Zr2SnN in No. 194 by DFT-r2SCAN → volume 17.3 Å³/atom
double perovskite La2FeCrO6 in No. 14 by r²SCAN+U → volume 12.0 Å³/atom
AgPSe in Pnma by DFT-r2SCAN → volume 22.8 Å³/atom
Y5Hf3N8 in No. 166 by DFT-PBEsol → volume 13.0 Å³/atom
CoAl6Ge2 in No. 189 by DFT-r2SCAN → volume 15.8 Å³/atom
Ca6AuIn2 in P-62m by DFT-r2SCAN → volume 31.7 Å³/atom
Na2ZnSnO4 in No. 10 by r²SCAN+rVV10 → volume 11.3 Å³/atom
SrCoRuO5 in C2/c by DFT-HSE06 → volume 12.8 Å³/atom
AlSbI6 in No. 12 by r²SCAN+rVV10 → volume 42.2 Å³/atom; vs expt.: volume 43.04 Å³/atom (diffraction)
NaCuMgTe2 in P2/m by r²SCAN+rVV10 → volume 25.8 Å³/atom
TiCr3Al2C2 in No. 156 by DFT-r2SCAN → volume 11.9 Å³/atom
Zr8Mo4O16(NO4)(PO4)7 in No. 1 by DFT-HSE06 → volume 15.5 Å³/atom